DFT results

cubic Laves phase Ir2Sr by r²SCAN -> bulk modulus 160 GPa; vs expt.: bulk modulus 148.7 GPa (cubic Laves phase C15 (MgCu2 type))
CuRbSe [Pnma] by r²SCAN+rVV10 -> bulk modulus 28 GPa
Hf3MoO9 [P-1] by r²SCAN -> bulk modulus 133 GPa
Ru4Sc3Y2 [I4/mmm] by r²SCAN -> bulk modulus 97 GPa
half-Heusler AsHfRh by r²SCAN -> bulk modulus 165 GPa
BaS2Zn [C2/c] by r²SCAN+rVV10 -> bulk modulus 47 GPa
Ba10Cu3La2N6O6 [Immm] by r²SCAN -> bulk modulus 75 GPa
BaGdO2 [R-3m] by r²SCAN -> bulk modulus 104 GPa
CuIn5S8 [F-43m] by r²SCAN -> bulk modulus 76 GPa
Cl3KSn [P212121] by r²SCAN+rVV10 -> bulk modulus 16 GPa
Hf2N2Te [C2/c] by r²SCAN -> bulk modulus 92 GPa
AuPd3S4 [P42/m] by r²SCAN -> bulk modulus 117 GPa
NaCaScWO6 [P21] by r²SCAN+U -> bulk modulus 144 GPa
CeNi3 [R-3m] by r²SCAN+rVV10 -> bulk modulus 153 GPa
SiZr [I41/amd] by r²SCAN -> bulk modulus 149 GPa
Bi-I by r²SCAN+rVV10 -> bulk modulus 35 GPa; vs expt.: bulk modulus 31 GPa (polycrystal)
AgMoS4V [Cmcm] by r²SCAN+rVV10 -> bulk modulus 79 GPa
SSeV [Imma] by GGA-PBEsol -> bulk modulus 71 GPa
CsScTe3Zn [Cmcm] by r²SCAN -> bulk modulus 22 GPa
Bi2Cr3O12 [C2/c] by r²SCAN+rVV10 -> bulk modulus 66 GPa
As2O6Zn3 [Pbam] by GGA-PBEsol -> bulk modulus 50 GPa
Al8Mn5 [I-43m] by r²SCAN -> bulk modulus 105 GPa
H2K2TeZn [Pmmn] by r²SCAN+rVV10 -> bulk modulus 21 GPa
Ta2In2C [P63/mmc] by r²SCAN -> bulk modulus 144 GPa